Within vdW-DF-C09, CdZn2STe2 in I-4m2, tetragonal (+3% uniaxial strain along [001]) is found to have an energy relative to the unstrained structure of 2.607 meV/atom and a tension-positive uniaxial stress of 1.075 GPa.

Be2Zn3STe4 in R3m, rhombohedral was studied in r2SCAN, where its lowest optical-branch frequency at the BZ center (negative for an imaginary mode) equals 32.76 cm-1, its average ε∞ equals 7.095 and its isotropically averaged refractive index n(λ → ∞) equals 2.664.

ZrTiSi in P4/nmm was studied in PET-OMat-S (machine-learned potential), where its bulk modulus B equals 123 GPa.

Within PBEsol, BaCa2SeO6 in R-3, rhombohedral (-2% biaxial strain in the (0001) plane) (remark: without LO-TO splitting) is found to have a highest optical phonon frequency at Γ of 700 cm-1.

Within HSE06, Sc2MnNiAu8 in I4/mmm, tetragonal is found to have an E_f of -0.5 eV atom⁻¹.

B2 ZrCo in Pm-3m was studied in rev-vdW-DF2+SOC (remark: not the ground state), where its net spin moment equals 0.3 μ_B/atom.

TeS2 in R-3m, rhombohedral (-3% biaxial strain in the (0001) plane) was studied in LDA, where its energy relative to the unstrained structure equals 15.82 meV/atom and its ⟨σ∥⟩ (tension positive) equals -3.768 GPa.

ZrNb3C3 in R3m (at 4.5 GPa) was studied in r2SCAN, where its lowest optical-branch frequency at the BZ center (negative for an imaginary mode) equals 66.29 cm-1.

In2PBi in I-42d, tetragonal was studied in r2SCAN (remark: without LO-TO splitting), where its highest optical phonon frequency at Γ equals 300 cm-1.

In2Ga3As4Sb in R3m was studied in HSE06, where its E_f equals -0.3 eV atom⁻¹.

MgPbSn4Se3S3 in P2/m, monoclinic was studied in r2SCAN, where its V/N equals 26 A^3/atom.

α-Li2O was studied in HSE06, where its V/N equals 8 A^3/atom. Experiment gives it a volume of 8.18 Å³/atom (diffraction).

PdAuZn in Cm (-2.25% biaxial strain in the (001) plane) was studied in r2SCAN, where its density of electronic states g(E) within roughly 0.2 eV on either side of the Fermi level equals 0.238 states/eV per atom, its energy relative to the unstrained structure equals 10.19 meV/atom and its ⟨σ∥⟩ (tension positive) equals -4.586 GPa.

Within PET-OMat-S+D3(BJ) (machine-learned potential), 3R-MoS2 in R3m is found to have a V/N of 17 A^3/atom. Experiment gives it a volume of 17.68 Å³/atom (diffraction).

Within HSE06, NiAs-type MgSe (+1.5% biaxial strain in the (0001) plane) is found to have a computed bandgap energy of 3.2 eV. In the lab, unstrained MgSe (zinc blende, F-43m) shows a band gap of 4.05 eV (300 K).

Hf4CO3 in P4/mmm, tetragonal was studied in LDA, where its E_f equals -2.3 eV atom⁻¹.

Within PBEsol, InGa5P5Sb in P3m1, trigonal (+1.2% biaxial strain in the (0001) plane) is found to have an energy relative to the unstrained structure of 3.219 meV/atom and a ⟨σ∥⟩ (tension positive) of 1.894 GPa.

CsRb3H4Po4 in Imm2 was studied in r2SCAN, where its E_f equals -0.6 eV atom⁻¹.

Within HSE06, CoPt3 in C2/m (+1.2% biaxial strain in the (001) plane) (remark: without LO-TO splitting) is found to have a highest optical phonon frequency at Γ of 210 cm-1.

Within PBEsol, HfGaZn in Imma is found to have a lowest optical-branch frequency at the BZ center (negative for an imaginary mode) of 83.15 cm-1, an electron-phonon mass enhancement parameter λ of 0.289 and an electron mean free path λ (300 K) of 6.234 nm.

Within PET-MAD-S 1.6+D3(BJ) (machine-learned potential), W4S6TeSe in Cm, monoclinic is found to have a V/N of 19 A^3/atom.

Ti5MoN6 in P-62m was studied in PBEsol+SOC, where its density of electronic states g(E) within roughly 0.4 eV on either side of the Fermi level equals 0.582 states/eV per atom, its maximum site-projected spin moment equals 0.458 Bohr magnetons and its largest magnitude of the atomic orbital moment μL equals 0.008 Bohr magnetons.

Within rVV10, 2H-WSe2 in P63/mmc (remark: without LO-TO splitting) is found to have a highest optical phonon frequency at Γ of 290 cm-1. In experiments on it, the highest zone-centre phonon is 310 cm⁻¹ (resonant Raman scattering).

Within r2SCAN, BaHfIrAl in F-43m, cubic is found to have a V/N of 20 A^3/atom.

Within PBEsol, KLi2F3 in I4/mmm is found to have a V/N of 11 A^3/atom.

Fr2MnI5Cl in I4mm, tetragonal was studied in r2SCAN, where its V/N equals 42 A^3/atom.

Within revM11, Ca2MgAsSb in Cmc21, orthorhombic (at 2 GPa) is found to have a computed min. direct gap of 6.350 eV.

Within WC, rock-salt MgO is found to have a V/N of 9 A^3/atom. When it is measured, the volume is 9.34 Å³/atom (300 K, diffraction).

BaAl2Te4 in Cccm, orthorhombic was studied in HSE06, where its computed min. direct gap equals 2.455 eV.

Within PBEsol, Al4N2PAs in I-42m, tetragonal (remark: without LO-TO splitting) is found to have a highest optical phonon frequency at Γ of 543 cm-1.

Within PET-MAD-S 1.6 (machine-learned potential), CsLi2F3 in Immm, orthorhombic is found to have a lowest optical-branch frequency at the BZ center (negative for an imaginary mode) of 103.9 cm-1.

Within rev-vdW-DF2+U, Ag2CrInO4 in C2/m, monoclinic (remark: not the ground state) is found to have a maximum site-projected spin moment of 2.976 Bohr magnetons.